First-principles data

orthorhombic strontium hydride (011) surface by r²SCAN+rVV10 => γ_surf 0.69 J m-2
PbRb₂Se₂ in P2₁/c, no. 14 by r²SCAN+rVV10 => modulus of rigidity (G) 4 GPa, Young modulus 10 GPa
Ag₃NaO₂ in Ibam, no. 72 by derived from r²SCAN and from the RPA on the volume (on PBEsol's orbitals) => relative shrinkage in the random-phase approximation (RPA) -1.0 %
As2TeSe2 in P21/c by r²SCAN+rVV10 => modulus of rigidity (G) 14 GPa, Young modulus 34 GPa
Cd₂NSb₃Sn₂ (001) surface in C2, no. 5 by r2SCAN => γ_surf 0.41 J m-2
SSb₃Sc₅ in P6₃/mcm, no. 193 by r2SCAN => ρ_calc 5.39 g/cc, E_compound − E_competing phases 4 meV per atom, cohesive energy per atom 4.69 eV/atom, DOS at EF 0.618 per eV per atom
Al₃GaSb₄ in P4̄3m, no. 215 by HSEsol => calculated minimum direct band gap 1.29 eV, calculated Eg (with SOC) 0.86 eV, ρ_calc 4.63 g/cc, E_compound − E_competing phases 3 meV per atom
BaInPd₂ in Pmmn, no. 59 by LDA => total magnetic moment per atom 0.00 Bohr magnetons per atom
Li4V3OF11 in P1 by the RPA on the spins' coupling (on r²SCAN+U's orbitals) (remark: too small to rank the orders) => energy of antiparallel relative to parallel spins in the random phase approximation -2 meV per magnetic atom
hexagonal InSc₃ in P6₃/mmc, no. 194 by r2SCAN => total magnetic moment per atom 0.47 Bohr magnetons per atom [measured: saturation moment per atom = 0.0413 μB]
CrB-type GaLa in Cmcm, no. 63 by r2SCAN => ρ_calc 6.17 g/cc, E_compound − E_competing phases -14 meV per atom, cohesive energy per atom 4.08 eV/atom, DOS at EF 0.65 per eV per atom
Mn₃Zn₁₁ in Immm, no. 71 by r2SCAN => V/N 14.7 Å³/atom
NiPd in R-3m by r2SCAN => modulus of rigidity (G) 80 GPa, Young modulus 210 GPa
AgAsK₂ in Cmcm, no. 63 by HSE06 => V/N 30.5 Å³/atom [measured: AgAsK2 (C2221): volume = 29.86 Å³/atom (diffraction)]
Dy₆InS₄ in Cmcm, no. 63 by r2SCAN (remark: 4f moments left out) => total magnetic moment per atom 0.00 Bohr magnetons per atom
FeIr4 in I4/m by r2SCAN => ρ_calc 19.77 g/cc, E_compound − E_competing phases 16 meV per atom, cohesive energy per atom 6.68 eV/atom, DOS at EF 0.64 per eV per atom
antiperovskite CCo₃Mg in Pm3̄m, no. 221 by r2SCAN => modulus of rigidity (G) 107 GPa, Young modulus 268 GPa
aluminum nitride (AlN) in F4̄3m, no. 216 by r2SCAN => modulus of rigidity (G) 132 GPa, Young modulus 328 GPa [measured: AlN (P63mc): shear modulus = 126 GPa (ceramic, hot-pressed), Young's modulus = 340 GPa]
CaVTeO6 in P-31c by r²SCAN+U => total magnetic moment per atom 0.00 Bohr magnetons per atom
zinc diselenide (ZnSe₂) in P4̄2₁m, no. 113 by r²SCAN+rVV10 => total magnetic moment per atom 0.00 Bohr magnetons per atom
alpha-VO(SO4) in P4/n by r²SCAN+U+rVV10 => ρ_calc 3.52 g/cc, E_compound − E_competing phases 11 meV per atom [measured: density = 3.36 g/cm³ (α, powder, X-ray density)]
rock-salt ThC in Fm-3m by PBEsol => V/N 18.6 Å³/atom
double perovskite barium magnesium tungstate by r2SCAN => ρ_calc 7.20 g/cc, E_compound − E_competing phases -54 meV per atom, cohesive energy per atom 6.09 eV/atom
Bi₂Se₄Sn in R3̄m, no. 166 by HSE06 => calculated minimum direct band gap 0.74 eV, calculated Eg (with SOC) 0.19 eV